Simulation summary

beta-Ge3N4 in P63/m, -2% biaxial strain in the (10-10) plane
functional: PBEsol
lowest q = 0 optical phonon frequency ν$_{opt}$ (minus sign if imaginary): 105.0 1/cm
average high-frequency dielectric constant: 5.097
directionally averaged long-wavelength refractive index: 2.258
experimental value: unstrained Ge3N4 (Fd-3m): refractive index = 2.4 (Brillouin scattering combined with laser ultrasonics)

V$_2$RuNiSn$_2$ in I$\bar{4}$2d, on the lattice of Ta2RuNiSn2
functional: r2SCAN
lowest q = 0 optical phonon frequency ν$_{opt}$ (minus sign if imaginary): 71.94 1/cm

FeCo$_2$PdN in P4/mmm, +3.38% shear strain between [110] and [001]
functional: HSE06
lowest q = 0 optical phonon frequency ν$_{opt}$ (minus sign if imaginary): 151.7 1/cm

Bi$_4$Se$_3$ in R$\bar{3}$m
functional: rVV10
lowest q = 0 optical phonon frequency ν$_{opt}$ (minus sign if imaginary): 15.68 1/cm

SrZrSi$_2$O$_7$ in C2, +2% biaxial strain in the (001) plane
functional: r²SCAN+D3(BJ)
lowest q = 0 optical phonon frequency ν$_{opt}$ (minus sign if imaginary): 49.00 1/cm
average high-frequency dielectric constant: 3.193
directionally averaged long-wavelength refractive index: 1.787

alpha-PbO in P4/nmm, -1.5% uniaxial strain along [001]
functional: r²SCAN+rVV10
lowest q = 0 optical phonon frequency ν$_{opt}$ (minus sign if imaginary): 86.82 1/cm
Tr(κ$_L$)/3 at room temperature: 7.987 W/m·K
in-plane (⊥ c) lattice thermal conductivity at room temperature: 10.90 W/m·K
lattice thermal conductivity κ$_L$ along c at room temperature: 2.162 W/m·K
isotopically pure lattice thermal conductivity κ$_{pure}$ at room temperature, averaged over x, y and z: 7.997 W/m·K
experimental value: unstrained PbO (phase not stated): thermal conductivity = 2.77 W/(m K) (ceramic, 311 K, not fully dense, bulk density 7.98 g/cm3, high vacuum apparatus), thermal conductivity = 2.77 W/(m K) (ceramic, 311 K, bulk density 7.98 g/cm3, not fully dense), thermal conductivity = 2.77 W/(m K) (ceramic, 310.9 K, bulk density 7.98 g/cm3)

ordered Ta$_{0.5}$Nb$_{0.5}$Cr$_2$ in F$\bar{4}$3m
functional: MACE-MPA-0 (machine-learned potential)
lowest q = 0 optical phonon frequency ν$_{opt}$ (minus sign if imaginary): 123.0 1/cm

Mg$_2$CdO$_3$ in P$\bar{3}$m1, at 6 GPa
functional: PBEsol
lowest q = 0 optical phonon frequency ν$_{opt}$ (minus sign if imaginary): 134.0 1/cm
Tr(κ$_L$)/3 at room temperature: 12.10 W/m·K
in-plane (⊥ c) lattice thermal conductivity at room temperature: 13.38 W/m·K
isotopically pure lattice thermal conductivity κ$_{pure}$ at room temperature, averaged over x, y and z: 12.56 W/m·K